Q: What does HSE06@PBE give for orthorhombic SnGe2SiO8 [Cmm2, No. 35] (-1% biaxial strain in the (001) plane)?
A: The calculated E_gap is 3.3 eV.

Task: estimate the r2SCAN result for orthorhombic gallium scandium aluminum nitride GaSc2Al3N6 [Amm2, No. 38].
Answer: calculated E_g^dir 2.226 eV

Q: What does PBE+U give for ZnMnTe2 [Cm]?
A: The calculated E_gap is 1.2 eV.
Measurements on ZnMnTe2 (alloy, F-43m) find an optical gap of 2.0 eV (UV-vis-NIR absorption edge).

Task: estimate the HSEsol result for Pb8S3Se5 [P2/m].
Answer: calculated E_gap 0.6 eV

Task: estimate the LDA result for infinite-layer CaCoO2 [P4/mmm, No. 123].
Answer: electronic density of states near the Fermi level (within about 0.2 eV) 0.748 states/eV per atom, Fermi velocity averaged over the Fermi surface 2.838 10⁵ m/s, electron spin polarization in an energy window around E_F -73.10 % and largest atomic spin magnetic moment 1.359 Bohr magnetons

Q: What does PBE give for chalcopyrite-type zinc tin diphosphide?
A: The calculated E_g^dir is 0.705 eV.
In experiments on it, the band gap is 1.45 eV (chalcopyrite).

Q: What does HSE06 give for a sheet of WPBr (remark: doubtful)?
A: The CBM depth below vacuum is 5.5 eV.

Q: What does MACE-MPA-0 (machine-learned potential) give for tetragonal tungsten molybdenum oxide WMoO6 [P4/mmm, No. 123]?
A: The elastic constant C44 is 63.18 GPa, the Hill-averaged Poisson ratio is 0.266, the v_L (polycrystal) is 8.007 km/s, the S-wave velocity of the polycrystalline material is 4.522 km/s and the elastic Debye temperature θ_D is 616.4 K.

Q: What does r2SCAN give for trigonal cadmium zinc sulfide CdZnS2 [P3m1, No. 156] (-1.2% biaxial strain in the (10-10) plane)?
A: The atomic volume is 22 Å3/atom.

Q: What does r2SCAN give for tetragonal lanthanum iron aluminum oxide La3FeAl2O9 [P4/mmm, No. 123]?
A: The electronic density of states near the Fermi level (within about 0.4 eV) is 0.169 states/eV per atom and the electron spin polarization in an energy window around E_F is -55.17 %.

Task: estimate the PET-OMat-S (machine-learned potential) result for orthorhombic V3Cr3Ga2 intermetallic [Pmm2, No. 25].
Answer: bulk modulus B_0 163 GPa

Task: estimate the PBE result for monoclinic TiNbGe2Si2 [C2, No. 5] (-0.8% biaxial strain in the (100) plane).
Answer: electronic density of states near the Fermi level (within about 0.2 eV) 0.288 states/eV per atom, ΔE vs. the undeformed cell 2.154 meV per atom and ⟨σ_∥⟩ (tension positive) -2.717 GPa

Task: estimate the PET-OMat-S (machine-learned potential) result for rhombohedral potassium mercury bromide KHgBr3 [R-3c, No. 167] (remark: without LO-TO splitting).
Answer: highest phonon wavenumber at q = 0 (without LO–TO splitting) 147 cm⁻¹

Q: What does LDA give for Sn2GeSi [Pmm2] (+1% biaxial strain in the (001) plane, other dimensions held)?
A: The electronic density of states near the Fermi level (within about 0.2 eV) is 0.064 states/eV per atom, the ΔE vs. the undeformed cell is 1.958 meV per atom and the ⟨σ_∥⟩ (tension positive) is 1.301 GPa.

Task: estimate the PW91 result for cubic Au4In7Sn intermetallic [P-43m, No. 215].
Answer: atomic volume 25 Å3/atom

Task: estimate the PBE result for Na2I3 [R-3c] (at 8 GPa).
Answer: a-axis length 6.558 Å, unit-cell parameter c 22.63 Å, ρ 5.043 g/cm3, nearest-neighbor distance averaged over all atoms 2.938 Å and average distance from the Na site to its 7 nearest neighbors 3.005 Å

Task: estimate the PBEsol result for tetragonal BaAg2GeS4 [I-42m, No. 121] (+3% biaxial strain in the (001) plane).
Answer: calculated E_gap 0.2 eV
As measured, unstrained BaAg2GeS4 (tetragonal, I-42m) has a band gap of 2.02 eV.

Q: What does r2SCAN give for tetragonal potassium lanthanum manganese oxide KLaMn2O6 [P4/mmm, No. 123] (spins ferromagnetic)?
A: The total magnetic moment per atom is 0.6 Bohr magnetons per atom.

Q: What does r2SCAN give for trigonal niobium aluminum nitride NbAlN2 [P-3m1, No. 164] (+2.4% biaxial strain in the (0001) plane)?
A: The electronic density of states near the Fermi level (within about 0.2 eV) is 0.274 states/eV per atom, the Fermi velocity averaged over the Fermi surface is 4.468 10⁵ m/s, the ΔE vs. the undeformed cell is 21.66 meV per atom and the ⟨σ_∥⟩ (tension positive) is 14.20 GPa.

Task: estimate the PBEsol result for trigonal SnSiC2 [P3m1, No. 156] (+3% uniaxial strain along [1-100], other dimensions held).
Answer: electron effective mass 0.39 m_e

Task: estimate the AM05 result for K2TaNbO6 [P4/mmm] (remark: doubtful).
Answer: electron effective mass 0.40 m_e

Q: What does r2SCAN give for antipolar orthorhombic zirconium oxide?
A: The calculated E_gap is 4.1 eV.
In experiments on ZrO2 (phase not stated), the band gap is 5.8 eV (gate oxide).

Q: What does WC give for Pb2ZrHfO6 [I4mm] (on the lattice of Pb2ZrTiO6)?
A: The calculated E_gap is 2.1 eV.

Task: estimate the rev-vdW-DF2 result for tetragonal calcium lutetium tantalum oxide Ca2LuTaO6 [P4/mmm, No. 123] (remark: doubtful).
Answer: hole effective mass m_h* harmonically averaged over directions 0.647 m_e